crystal & symmetry & system & functional & remark & electron affinity (EA) [eV] & observed \\
\hline
rhombohedral sodium metaniobate & R3c, rhombohedral & (11$\bar{2}$0) slab, 11.0 Å film & PBEsol & - & 3.99 & - \\
InGaSSe & - & neutral Se vacancy in a sheet, 36-atom cell & vdW-DF-C09 & doubtful & 4.64 & - \\
1T-stannic selenide & P$\bar{3}$m1, trigonal & two-dimensional crystal, 1 layer & PBE+D3(BJ) & - & 5.20 & SnSe2 (P-3m1): electron affinity = 5.18 eV (n-type) \\
SnSb$_2$Te$_4$ & R$\bar{3}$m, rhombohedral & two-dimensional crystal, 2 layers & LAK & - & 4.03 & - \\
SnGeO4 & Cmmm & (100) surface, 12.9 Å film & PBE+D3 & - & 7.09 & - \\
CuPt-ordered In2AsSb & R3m & (11-20) surface, 6.8 Å film & PBE & - & 4.35 & - \\
SrZnO2 & Pnma & (001) surface, 5.6 Å film & vdW-DF-C09 & - & 2.59 & - \\
B1 sodium hydride & - & (110) slab, 10.2 Å film & r2SCAN & - & 0.88 & - \\
bridgmanite (magnesium metasilicate) & - & (100) slab, 9.9 Å film & PBEsol & - & 2.90 & - \\
CaFCl & P3m1, trigonal & two-dimensional crystal, 1 layer & PBE+D3(BJ) & doubtful & 2.68 & - \\
cadmium silicon diphosphide (CdSiP$_2$) & R3m, rhombohedral & (11$\bar{2}$0) slab, 7.8 Å film & PBEsol & - & 4.67 & - \\
AlSb & F-43m & (110) surface, 11.0 Å film & rVV10 & - & 4.22 & electron affinity = 3.65 eV (single crystal, (110) face, photoelectric threshold minus gap) \\
β-gallia & C2/m, monoclinic & (100) slab, 11.9 Å film & LDA & - & 5.09 & electron affinity = 4 eV (single crystal, (100) face, photoemission spectroscopy) \\
Al$_2$PAs & R3m, rhombohedral & (11$\bar{2}$0) slab, 9.9 Å film & revPBE+D3(BJ) & - & 4.43 & - \\
ZnP2 & - & (001) film, about 14 Å thick & PBE+D3(BJ) & - & 3.52 & - \\
WTiO4 & Imm2 & (100) surface, 8.0 Å film & PBE & - & 3.40 & - \\
HfSnS$_4$ & C2/m, monoclinic & two-dimensional crystal, 1 layer & LDA & - & 6.58 & - \\
fluorite-type lead difluoride & - & (111) slab, 3.5 Å film & HSE06 & - & 3.03 & - \\
PbSbAsO$_6$ & P312, trigonal & (11$\bar{2}$0) slab, 10.4 Å film & vdW-DF & - & 4.80 & - \\
WS2 & P63/mmc & sheet, 3 layers & vdW-DF & - & 4.31 & WS2 (R3m): electron affinity = 3.62 eV (film, 1 layer, inverse photoemission with UPS) \\
Zn2SSe & P3m1 & (11-20) surface, 7.8 Å film & r²SCAN+D3(BJ) & - & 3.29 & - \\
InGaP$_2$ & P3m1, trigonal & (11$\bar{2}$0) slab, 6.0 Å film & r2SCAN & - & 4.42 & - \\
Cu2ZrWO6 & R-3 & (11-20) surface, 7.8 Å film & PBEsol & - & 4.63 & - \\
Hg$_2$Zn$_2$S$_3$Se & P3m1, trigonal & (11$\bar{2}$0) slab, 4.1 Å film & PBE & - & 3.98 & - \\
In$_3$Al$_2$P$_2$As$_3$ & R3m, rhombohedral & (11$\bar{2}$0) slab, 4.1 Å film & r2SCAN & - & 3.56 & - \\
α-NaAlO2 & R-3m & (11-20) surface, 5.7 Å film & optB86b-vdW & - & 2.24 & - \\
SnGeSe$_2$ & Pmc2$_1$, orthorhombic & two-dimensional crystal, 3 layers & PBEsol & doubtful & 4.37 & - \\
BaSrO$_2$ & P4/mmm, tetragonal & (110) slab, 5.4 Å film & PBE+D4 & - & 1.22 & - \\
Cd2STe & R3m & (11-20) surface, 6.7 Å film & PBE0@PBE & - & 3.53 & - \\
Ta2O5 & Cmmm & (100) surface, 9.7 Å film & PW91 & - & 4.20 & Ta2O5 (phase not stated): electron affinity = 3.3 eV \\
monoclinic GaAlO$_3$ & C2/m, monoclinic & (001) slab, 11.0 Å film & HSE06@PBE & - & 4.70 & - \\
Sn$_2$SSe & Amm2, orthorhombic & two-dimensional crystal, 2 layers & r²SCAN+rVV10 & doubtful & 3.49 & - \\